Simulation summary

When the Zn_Ag defect in Ag2Ba (space group Cmmm, orthorhombic) (1 of 16 replaced) is calculated with r2SCAN (remark: doubtful), the DOS near EF (about ±0.4 eV) is 0.438 states/eV per atom.
We ran PBEsol on Hf2N2Se (space group P63/mmc, hexagonal) and found that its hole eff. mass (directional harmonic avg.) is 0.394 m_e, its Voigt–Reuss–Hill shear modulus is 77.31 GPa, its E_VRH is 201.3 GPa, its single-crystal elastic constant C11 is 280.7 GPa and its single-crystal elastic constant C12 is 152.7 GPa.
When MnKSb (P4/nmm) is measured, the ordered moment is 4 μB (for Mn, give or take 0.1, at 11 K, by neutron diffraction, on a powder). When MnKSb (space group P4/nmm, tetragonal) is calculated with SCAN+rVV10 (remark: not the ground state), the DOS near EF (about ±0.2 eV) is 0.477 states/eV per atom, the spin polarization ratio near the Fermi energy is -55.36 % and the highest spin moment of any atom is 4.168 Bohr magnetons.
We ran r2SCAN on Zr9Mo4O3 (space group P63/mmc) and found that its DOS near EF (about ±0.4 eV) is 0.640 states/eV per atom.
We ran HSE06 on the PtCaGeSi2 (100) surface (space group I4mm, tetragonal) (film thickness 8.5 Å) and found that its vacuum work function is 4.33 eV.
When the Pt_Pd defect (next to 4 Ag and 8 Pd) in AgAuPd6 (space group P4/mmm, tetragonal) (1 of 24 replaced) is calculated with PBEsol, the substitutional energy is 0.01 eV.
When a neutral N interstitial in Ba4SrIn6 (space group P-6m2) (33-atom cell, from the pure elements) is calculated with rMS-RPBEl (remark: doubtful: it includes the strain energy of another functional's geometry), the energy of formation is -0.20 eV.
We ran EAM (force field) on Ag6Pd2Mg (space group C2/m, monoclinic) (remark: without LO-TO splitting) and found that its top zone-centre optical mode is 306 cm^-1.